Crystal  Space group  Functional  Remark  Result  observed
LuNiC2  Amm2  r2SCANh  -  Θ_D 511 K  LuNiC2 (monoclinic CDW superstructure, Cm): Debye temperature = 500 K (single crystal, calorimetric, low temperature specific heat)
K2SiO3  P2_1/c  HSE06+D3  -  volume per atom 16 A^3/atom  volume = 16.80 Å³/atom (diffraction)
AuTeI  P21/c  HSE06+D3  -  volume per atom 30 A^3/atom  volume = 32.36 Å³/atom (diffraction)
Pt2B  P63/mmc  LDA  -  unit-cell parameter a 2.881 Å; cell length c 10.278 Å  -
CsCl-type CsI  -  r2SCANh  without LO-TO splitting  highest Γ-point phonon frequency 56 cm^-1  highest zone-centre phonon = 63.7 cm⁻¹ (give or take 1.7)
SrFe2As2  I4/mmm  PBE  -  ΔH_f -0.6 eV atom⁻¹  -
BaMn2As2  I4/mmm  B3LYP  -  volume per atom 25 A^3/atom  -
MnGa4  Im-3m  r2SCAN  -  unit-cell parameter a 5.569 Å  a = 5.596 Å (cubic PtHg4 type, 300 K, powder X-ray diffraction)
Pb2V2O5(SeO3)2  P-1  revPBE+D3  D3 may have made this false  ΔH_f -1.5 eV atom⁻¹  -
PdGa  P2_13  OFR2  -  longitudinal sound velocity 4.77 km s⁻¹; transverse sound velocity 2.38 km s⁻¹; Θ_D 325 K  -
rhodochrosite (MnCO3)  R-3c  revPBE+D3  D3 may have made this false  ΔH_f -1.5 eV atom⁻¹  formation enthalpy = -894.1 kJ/mol (rhodochrosite, 298.15 K)
rock-salt NaBr  Fm-3m  rVV10  -  zone-center transverse-optic mode frequency ω_TO 141 cm^-1  zone-centre TO phonon = 134 cm⁻¹ (infrared reflectivity oscillator fit)